At the GGA-PBE level, substitutional vanadium on the Hf site (site 1 of 6) in Hf₂CN (Pm, #6) (16.7% V) shows a DOS within ~0.4 eV of EF of 0.324 states/eV per atom. At the HSE06@PBE level, the ordered Hg₀.₅Cd₀.₅S(101̄0) surface (P6₃mc, #186) (7.2 Å film) shows a computed Eg of 1.68 eV. At the r²SCAN level, the ordered Ta₀.₅Nb₀.₅N(112̄0) surface (P6̄m2, #187) (5.8 Å film) (remark: doubtful: it includes the strain energy of another functional's geometry) shows a surface energy of 3.28 J/m². At the SevenNet-l3i5 (machine-learned potential) level, the FeSi-type CoSi(001) surface (8.8 Å film) shows a surface energy of 1.56 J/m². According to LDA, WN (P6₃mc, #186) has an atomic volume of 11.4 Å³ per atom. In the lab, WN (P-6m2) shows a volume of 10.23 Å³/atom (diffraction). At the GGA-PBEsol level, the ScKO₂(112̄0) surface (R3̄m, #166) (8.0 Å film) shows a surface energy of 1.11 J/m². According to rVV10, a 2D form of ordered Hf₀.₅Ti₀.₅Se₂ (C2/m, #12) (1 layer) has a ΔEf of -1.06 eV/atom. According to GLLB-SC, the (110) surface of zinc-blende SiGe (F-43m) (6.0 Å film, hydrogen-capped) has a computed direct band gap of 2.369 eV. At the GFN1-xTB (tight binding) level, Bi₂Te₃ (R3̄m, #166) shows a C11 of 65.31 GPa, a C12 of 36.16 GPa, a C13 of 38.23 GPa, a C33 of 48.22 GPa and a C44 of -4.49 GPa. In the lab, Bi2Te3 (R-3m) shows a C11 of 68.5 GPa (280 K, ultrasound), a C12 of 21.8 GPa (280 K, ultrasound), a C13 of 27.04 GPa (single crystal, 300 K, sound velocity), a C33 of 47.68 GPa (single crystal, 300 K, sound velocity) and a C44 of 25 GPa (Brillouin scattering near the c axis). According to GGA-PBEsol, the (11-20) surface of ZnPtAs2 (R3m) (4.0 Å film) has a nearest-neighbor distance averaged over all atoms of 2.395 Å, a separation of the film's two opposite outermost atomic planes of 3.213 Å and a minimum interatomic distance of 2.392 Å. According to HSE06@PBE, berndtite (SnS₂) (P3̄m1, #164) has a computed direct band gap of 2.566 eV. When it is measured, the smallest direct gap is 2.88 eV (optical measurement). At the r2SCAN+rVV10 level, substitutional Cr on the Cu site in CuCdF₄ (I4/mcm, #140) (1 in 4) (remark: doubtful: the moment doesn't fit the electron count, so bands are partly filled on this k-mesh) shows a total magnetization of the cell of 6.324 Bohr magnetons and a highest spin magnetic moment among all atomic sites of 2.850 Bohr magnetons. According to MACE-MPA-0 (machine-learned potential), PbSnSeTe (P4/nmm, #129) has an atomic volume of 31.4 Å³ per atom. At the GGA-PBE level, a neutral Mg-site vacancy in MgLi (Amm2, #38) (under -1.5% of biaxial strain in the (10-10) plane, 32-atom cell) shows a DOS within ~0.4 eV of EF of 0.450 states/eV per atom. At the HSE06@PBE level, the ordered GeS₀.₂₅Se₀.₂₅Te₀.₅(010) surface (Cm, #8) (6.0 Å film) shows an E_vac − E_CBM of 3.98 eV. According to GGA-PBE, ordered Hf₀.₂₅Ti₀.₂₅Zr₀.₅O₂ (P1, #1) has a mass density of 6.410 g/cm³, a nearest-neighbor distance averaged over all atoms of 1.998 Å, a lattice parameter a of 5.113 Å, a b lattice parameter of 5.116 Å, a lattice parameter c of 5.375 Å and an average bond length from Hf to its 7 closest atoms of 2.158 Å.